monoclinic Fe$_2$Ni$_3$ in C2/m / PET-OMat-S (machine-learned potential) / volume 11.1 Å³ per atom
tetragonal NbAs$_2$ in I4/mmm / PBE / volume 17.1 Å³ per atom [measured: NbAs2 (C2/m): volume = 18.01 Å³/atom (295 K, diffraction)]
hexagonal ScBC in P6$_3$/mmc / PET-OMat-S (machine-learned potential) / volume 9.0 Å³ per atom
C40 TaSi$_2$ / PBE / volume 14.7 Å³ per atom [measured: volume = 14.47 Å³/atom (diffraction)]
Au in Im-3m / MACE-MPA-0 (machine-learned potential) / volume 18.2 Å³ per atom [measured: Au (Fm-3m): volume = 16.88 Å³/atom (293 K, diffraction)]
monoclinic MnCoBiSb$_3$ in Pm / SevenNet-l3i5 (machine-learned potential) / volume 22.5 Å³ per atom
HgSiN2 in P3m1 / PBE / volume 12.7 Å³ per atom
α′-Ag$_3$In / LDA / volume 17.4 Å³ per atom [measured: volume = 17.79 Å³/atom (diffraction)]
rhombohedral WMo$_3$ in R$\bar{3}$m / PBE / volume 15.9 Å³ per atom
tetragonal NaAgSc$_2$Te$_3$Se in P4/mmm / LDA / volume 23.8 Å³ per atom
cubic SiGe$_3$C$_4$ in Pm$\bar{3}$m / GFN1-xTB (tight binding) / volume 10.2 Å³ per atom
tetragonal In$_2$BP$_2$As in I$\bar{4}$m2 / PBEsol / volume 20.8 Å³ per atom
TiWAl2Sn2 in Cc / PET-OMAD-S (machine-learned potential) / volume 19.5 Å³ per atom
Al4As2PSb in Pm / GFN1-xTB (tight binding) / volume 22.3 Å³ per atom
TaNb5N6 in P-62m / PBE / volume 10.9 Å³ per atom
rhombohedral InGaN$_2$ in R3m / PBE / volume 13.9 Å³ per atom